We ran HSE06 on orthorhombic Sr2Co2In [#71] (spins alternating (001) planes) (remark: doubtful: the cell isn't fully relaxed) and found that its V/N is 27.0 Å^3/atom. We ran SOGGA on Sn4S5Se2Te [P3m1] (-2.25% uniaxial strain along [11-20], other dimensions held) and found that its electronic DOS in a window of about ±0.4 eV centered on the Fermi energy is 0.163 states/eV per atom. When CdAuF5 [P-1] (-0.75% biaxial strain in the (001) plane) is calculated with HSE06, the calculated E_gap is 4.21 eV. When La2Pt8P [Amm2] (+2.4% uniaxial strain along [100]) is calculated with PET-OMAD-S (machine-learned potential), the V/N is 18.5 Å^3/atom. We ran MACE-MPA-0 (machine-learned potential) on orthorhombic PdPt5Ge3 [#38] and found that its V/N is 15.7 Å^3/atom. We ran r²SCAN on monoclinic YSc2AlN4 [#12] (+1% biaxial strain in the (010) plane) and found that its V/N is 11.8 Å^3/atom. When Sr2Ag2PSb [P-6m2] (at 0.5 GPa) is calculated with HSE12 (remark: doubtful), the calculated direct band gap is 0.490 eV. In experiments on C12H12S4 (P21/c), the volume is 10.66 Å³/atom (296 K, diffraction). When monoclinic C12H12S4 [#14] is calculated with r2SCAN+D3(BJ), the V/N is 10.0 Å^3/atom. When tetragonal LiCa4TaNb2O12 [#139] is calculated with evGW@r2SCAN, the calculated E_gap is 4.79 eV. We ran MACE-MPA-0 (machine-learned potential) on monoclinic SrCd2YTe4 [#10] and found that its ΔE_f is -0.94 eV per atom. We ran r²SCAN on wolframite-type manganese molybdate (-1.5% biaxial strain in the (001) plane) and found that its largest local magnetic moment (spin contribution) is 4.355 μ_B, its energy difference ΔE with respect to the unstrained lattice is 3.526 meV per atom and its ⟨σ_∥⟩ (tension positive) is -3.276 GPa. We ran GLLB-SC on orthorhombic Ba3SnS4 [#25] and found that its electron effective mass is 0.66 m_0.